Crystal & Space group & System & measured & Functional & Remark & Result \\
\hline
bromine pentafluoride & No. 36 & - & - & HISS & - & calculated smallest valence-to-conduction band gap at the same k-point 6.169 eV \\
GaB2N2P & No. 119 & -1% biaxial strain in the (110) plane & - & HSE06 & - & calculated smallest valence-to-conduction band gap at the same k-point 1.914 eV \\
ordered Mg0.75Cd0.25S & No. 215 & -0.75% uniaxial strain along [001] & - & HSEsol & - & calculated smallest valence-to-conduction band gap at the same k-point 3.712 eV; energy relative to the unstrained structure 0.134 meV/atom; σ_uniaxial (tensile > 0) -0.221 GPa \\
B4P3N & Imm2 & +3% biaxial strain in the (010) plane & - & LDA & doubtful: the gap is so narrow that the bands may be crossed or inverted & calculated smallest valence-to-conduction band gap at the same k-point 0.505 eV \\
triclinic magnesium pyrovanadate & - & - & - & PBEsol & - & calculated smallest valence-to-conduction band gap at the same k-point 2.776 eV \\
HInSe2 & No. 160 & - & - & PBEsol+D3(BJ) & doubtful & calculated smallest valence-to-conduction band gap at the same k-point 0.755 eV \\
In3GaAsSb3 & No. 6 & - & - & SCAN0 & - & calculated smallest valence-to-conduction band gap at the same k-point 0.598 eV \\
barium hexafluoronickelate(IV) & No. 148 & - & - & PBEsol & - & calculated smallest valence-to-conduction band gap at the same k-point 1.602 eV \\
bismuth dioxide & No. 15 & -0.8% uniaxial strain along [100] & unstrained BiO2 (C2/c): band gap = 2.0 eV (powder) & LDA & - & calculated smallest valence-to-conduction band gap at the same k-point 1.430 eV \\
In6P4SbAs & No. 8 & - & - & HSE06 & - & calculated smallest valence-to-conduction band gap at the same k-point 0.401 eV \\
In2Al2P3As & R3m & - & - & DD-r2SCANH & - & calculated smallest valence-to-conduction band gap at the same k-point 1.911 eV \\
PbGe3O8 & No. 10 & on the lattice of SnGe3O8 & - & HSE06 & - & calculated smallest valence-to-conduction band gap at the same k-point 2.547 eV \\
MgWO4 & C2/c & - & MgWO4 (wolframite, P2/c): band gap = 4.06 eV (direct, optical absorption) & r2SCAN+rVV10 & - & calculated smallest valence-to-conduction band gap at the same k-point 4.226 eV \\
FrGaO2 & No. 122 & -1.2% biaxial strain in the (001) plane & - & HSE06 & - & calculated smallest valence-to-conduction band gap at the same k-point 4.572 eV \\
ordered In1.5Al0.5O3 & No. 187 & +1.6% uniaxial strain along [11-20], other dimensions held & - & DD-r2SCANH & - & calculated smallest valence-to-conduction band gap at the same k-point 3.913 eV \\
cubic zinc sulfide & - & +2% biaxial strain in the (110) plane & unstrained ZnS (zincblende, F-43m): band gap = 3.8 eV (direct) & MS-PBEl & - & calculated smallest valence-to-conduction band gap at the same k-point 2.261 eV \\
pyrite-type platinum pernitride & - & +0.8% biaxial strain in the (001) plane & - & GW (G0W0 from r2SCAN) & - & calculated smallest valence-to-conduction band gap at the same k-point 2.230 eV \\
potassium zirconate & No. 65 & - & - & MS2 & - & calculated smallest valence-to-conduction band gap at the same k-point 2.803 eV \\
Al4P2AsSb & No. 38 & +1.5% biaxial strain in the (001) plane & - & HSE06 & - & calculated smallest valence-to-conduction band gap at the same k-point 1.339 eV \\
HgBe7S5Se3 & P3m1 & - & - & optB86b-vdW & - & calculated smallest valence-to-conduction band gap at the same k-point 1.151 eV \\
BiAsSe3 & R3m & at 3 GPa & - & rVV10 & - & calculated smallest valence-to-conduction band gap at the same k-point 0.202 eV \\
ZrRhAs & No. 216 & - & - & HSE06 & - & calculated smallest valence-to-conduction band gap at the same k-point 2.000 eV \\
CuGa2AsTe2 & No. 119 & - & - & r²SCAN & - & calculated smallest valence-to-conduction band gap at the same k-point 0.344 eV \\
rock-salt gallium nitride & - & - & GaN (wurtzite, P63mc): band gap = 3.4 eV (at Γ) & HSE06 & - & calculated smallest valence-to-conduction band gap at the same k-point 4.103 eV \\